First-principles data

At the DFT (PBEsol) level, zinc blende boron monophosphide (F-43m) (-1% uniaxial strain along [111]) shows an a-axis lattice constant of 4.511 Å, a crystallographic density D$_x$ of 3.025 g cm⁻³, a mean nearest-neighbour (NN) spacing of 1.944 Å, a shortest B nearest-neighbour distance of 1.944 Å, a longest B–X distance (X = first-shell neighbor) of 1.956 Å and an average Poisson strain of 0.100 %. Measurements on unstrained BP (cubic, F-43m) find a density of 2.97 g/cm³ (theoretical density). Measurements on unstrained BP (zinc blende, F-43m) find a = 4.534 Å (single crystal, X-ray diffraction).
At the DFT (PBEsol) level, L12 ScAl3 (Pm-3m) shows an a-axis lattice constant of 4.074 Å, a crystallographic density D$_x$ of 3.092 g cm⁻³, a mean nearest-neighbour (NN) spacing of 2.881 Å and an average distance between Al and its 12 nearest neighbours of 2.881 Å. Experimentally, it has a = 4.104 Å (cubic) and a density of 3.032 g/cm³ (X-ray density).